First-principles data

* Mo(110) with Au in a quarter of its top layer: RPBE (remark: the added element's arrangement is assumed) work function 4.59 eV
* Ni2Si(1 1 0) surface (#62), outer planes as cut: Ni/Si/Si/Ni at depths of 0.0/0.1/0.4/0.5 Å, axes: 5.0 × 3.7 × 7.0 Å: r2SCAN+rVV10//rev-vdW-DF2 (remark: not checked against measurements) work function 4.88 eV [observed: Ni2Si (Pnma): work function = 4.94 eV]
* TiAl3(1 0 3) surface (#139), outer planes as cut: Al/Al/Ti/Al at depths of 0.0/0.6/1.1/1.7 Å, axes: 3.8 × 3.8 × 8.6 Å: r2SCAN+rVV10//rev-vdW-DF2 (remark: not checked against measurements) work function 4.42 eV
* TaSi2(10-10) surface (#181), outer planes as cut: Si/Ta2/Si/Si2 at depths of 0.0/0.8/1.5/2.2 Å: rev-vdW-DF2 (remark: not checked against measurements) work function 4.62 eV [observed: TaSi2 (P6422): work function = 4.75 eV]
* Ru(0001) with Ir in a quarter of its top layer: r2SCAN+rVV10 (remark: the program warned about an electronic state; the added element's arrangement is assumed) work function 5.27 eV
* HfSi(0 1 1) surface (#62), outer planes as cut: Hf2/Hf2/Si2/Si2 at depths of 0.0/0.8/1.6/2.2 Å, axes: 6.9 × 3.8 × 5.2 Å: optB88-vdW//rev-vdW-DF2 (remark: not checked against measurements) work function 4.15 eV
* Cu(2 2 3) surface (#225), non-reconstructed, misoriented from the (111) plane: PBEsol (remark: not checked against measurements) work function 4.74 eV [observed: Cu (fcc, Fm-3m): work function = 4.65 eV (polycrystal, photoelectric)]
* NiSi(1 1 1) surface (#62), outer planes as cut: Si/Ni/Ni/Si at depths of 0.0/0.7/1.0/1.7 Å, axes: 5.2 × 3.4 × 5.6 Å: rev-vdW-DF2 (remark: not checked against measurements; the surface reconstructs far from this termination) work function 4.93 eV [observed: NiSi (Pnma): work function = 4.84 eV (approximate value)]
* Al (Fm-3m), (110) surface, 15.5 Å slab, relaxed in the 1×1 cell, cut between atomic planes 1.41 Å apart: r2SCAN work function 4.02 eV [observed: work function = 4.28 eV (fcc, (110) face)]
* RuAl (Pm-3m), (5 -1 1) surface, unreconstructed, vicinal to Al-ended (100), second lowest-energy edge termination in PBEsol at midway chemical potentials, whose least coordinated atom is Al with 4 neighbours, with 1 more Al atom per period than the crystal and its terraces would have: r2SCAN+rVV10 on rescaled PBEsol geometries (remark: not checked against measurements) work function 3.80 eV
* CoSi(2 0 1) surface (#198), outer planes as cut: Si/Si/Co/Co at depths of 0.0/0.3/0.4/0.6 Å: rev-vdW-DF2 (remark: not checked against measurements) work function 4.84 eV [observed: CoSi (P213): work function = 4.87 eV (polycrystal)]
* VAl3 (I4/mmm), (101) surface, outer planes as cut: V/Al/Al/Al at depths of 0.0/0.9/1.7/2.6 Å, axes: 3.8 × 3.8 × 8.3 Å: r2SCAN+rVV10//rev-vdW-DF2 (remark: not checked against measurements) work function 3.74 eV
* ScAl3(3 3 2) surface, L12 structure, unreconstructed, vicinal to (111), second lowest-energy edge termination in PBEsol at midway chemical potentials, whose least coordinated atom is Sc with 7 neighbours, with 0.33 more Sc atoms per period than the crystal and its terraces would have: r2SCAN+rVV10 on rescaled PBEsol geometries (remark: not checked against measurements) work function 4.19 eV
* Al2Pt(1 1 0) surface (#225): RPBE//rev-vdW-DF2 (remark: not checked against measurements) work function 4.40 eV
* Rh2Si (Pnma), (110) surface, outer planes as cut: Rh/Rh/Rh/Si at depths of 0.0/0.2/0.6/0.8 Å, axes: 5.5 × 3.9 × 7.4 Å: rev-vdW-DF2 (remark: not checked against measurements) work function 4.87 eV
* ScSi(0 1 0) surface (#63), outer planes as cut: Si/Si/Sc/Sc at depths of 0.0/1.6/2.2/4.4 Å, axes: 4.0 × 9.9 × 3.7 Å: rev-vdW-DF2 (remark: not checked against measurements) work function 5.56 eV
* VSi2(11-22) surface (#180), outer planes as cut: VSi2/VSi2/VSi/Si at depths of 0.0/0.3/0.6/0.7 Å: optB88-vdW//rev-vdW-DF2 (remark: not checked against measurements) work function 4.74 eV [observed: VSi2 (P6422): work function = 4.63 eV (photoemission in ultrahigh vacuum)]
* ZrSi2(1 3 1) surface (#63), outer planes as cut: Zr/Si/Si/Zr at depths of 0.0/0.1/1.9/2.0 Å, axes: 3.7 × 14.8 × 3.7 Å: rev-vdW-DF2 (remark: not checked against measurements) work function 3.60 eV [observed: ZrSi2 (Cmcm): work function = 3.9 eV (approximate mid-value of reported values)]
* NiSi2(5 5 3) surface, fluorite structure, unreconstructed, terrace ending in a whole Si-Ni-Si layer, vicinal to (111), second lowest-energy edge termination in PBEsol at midway chemical potentials, whose least coordinated atom is Ni with 4 neighbours, with 1 fewer Si atom per period than the crystal and its terraces would have: RPBE on rescaled PBEsol geometries (remark: not checked against measurements) work function 4.53 eV
* PtSi(1 1 1) surface (#62), outer planes as cut: Pt/Si/Si/Pt at depths of 0.0/0.1/0.2/0.3 Å, axes: 5.7 × 3.6 × 6.0 Å: r2SCAN+rVV10//rev-vdW-DF2 (remark: not checked against measurements) work function 4.88 eV [observed: PtSi (Pnma): work function = 5.4 eV (approximate mid-value of reported values)]
* MoSi2, (2 1 -1) facet, C11b structure, unreconstructed, vicinal to (110), third lowest-energy edge termination in PBEsol at midway chemical potentials, whose least coordinated atom is Mo with 5 neighbours, with 1 fewer Si atom per period than the crystal and its terraces would have: PBEsol (remark: not checked against measurements) work function 3.75 eV
* WSi2(1 0 1) surface (#139), outer planes as cut: Si/W/Si/Si at depths of 0.0/1.0/2.0/3.0 Å, axes: 3.2 × 3.2 × 7.9 Å: RPBE//rev-vdW-DF2 (remark: not checked against measurements) work function 4.93 eV [observed: WSi2 (I4/mmm): work function = 4.62 eV]
* CoSi2(2 2 3) surface, fluorite structure, unreconstructed, vicinal to (111), terraces terminated by a complete Si-Co-Si trilayer, most stable edge termination in PBEsol at mid-range chemical potentials, lowest-coordinated atom 5-fold Si, Si excess of 1 per period relative to bulk plus terraces: PBEsol (remark: not checked against measurements) work function 4.97 eV
* IrSi(0 0 1) surface (#62), outer planes as cut: Si/Ir/Ir/Si at depths of 0.0/0.9/1.4/2.3 Å, axes: 5.6 × 3.3 × 6.3 Å: rev-vdW-DF2 (remark: not checked against measurements) work function 4.95 eV [observed: IrSi (Pnma): work function = 5.08 eV (photoemission in UHV)]
* PdAl (P213), (210) surface, outer planes as cut: Pd/Al/Al/Pd at depths of 0.0/0.1/0.2/0.3 Å: r2SCAN+rVV10//rev-vdW-DF2 (remark: not checked against measurements) work function 4.44 eV
* AlCu(2 0 1) surface (#12), outer planes as cut: AlCu/Al/Cu2/Cu at depths of 0.0/0.1/0.7/0.8 Å, axes: 12.1 × 4.1 × 6.9 Å: RPBE//rev-vdW-DF2 (remark: not checked against measurements) work function 4.17 eV
* two layers of pseudomorphic Ag on W(110): r2SCAN+rVV10 (remark: the added element's arrangement is assumed) work function 4.32 eV
* Mo5Si3(1 1 0) surface (#140), outer planes as cut: Mo2/Si/Mo2/Mo2Si2 at depths of 0.0/0.1/1.0/2.4 Å, axes: 9.7 × 9.7 × 4.9 Å: RPBE//rev-vdW-DF2 (remark: not checked against measurements) work function 4.31 eV
* Rh3Mn surface alloy on Rh(111), confined to the top layer: PBEsol (remark: the added element's arrangement is assumed) work function 5.11 eV
* Ir(111) under 3% of biaxial compression: RPBE work function 5.35 eV
* Al2Cu(1 0 1) surface (#140), outer planes as cut: Al/Cu/Al/Al at depths of 0.0/0.3/0.7/1.9 Å, axes: 6.0 × 6.0 × 4.9 Å: rev-vdW-DF2 (remark: not checked against measurements) work function 4.68 eV
* ZrB2(0001) surface (#191), relaxed 17.8 Å AlB2-type slab, 1×1 surface unit cell, cut between layers 1.78 Å apart to expose zirconium on one face and boron on the opposite face: r2SCAN (remark: r2SCAN probably overstates the clean faces' magnetism) work function (on the side cut with Zr outermost) 3.57 eV, work function (on the side cut with B outermost) 5.93 eV